derived from a Pourbaix diagram (r²SCAN, with tabulated energies of ions and oxides) run on pyrite cobalt disulphide finished: largest driving force per Co atom to decompose in water at pH 0 from −0.2 to 0.2 V = 1.15 eV